Mg3ZnO4 [C2/m], -0.8% biaxial strain in the (010) plane by PET-OMat-S (machine-learned potential) => atomic volume 9.7 Å3/atom
dinickel boride (Ni2B) [I4/mcm, no. 140] by DFT (LDA) => atomic volume 8.2 Å3/atom; vs lab value: volume 8.82 Å³/atom (diffraction)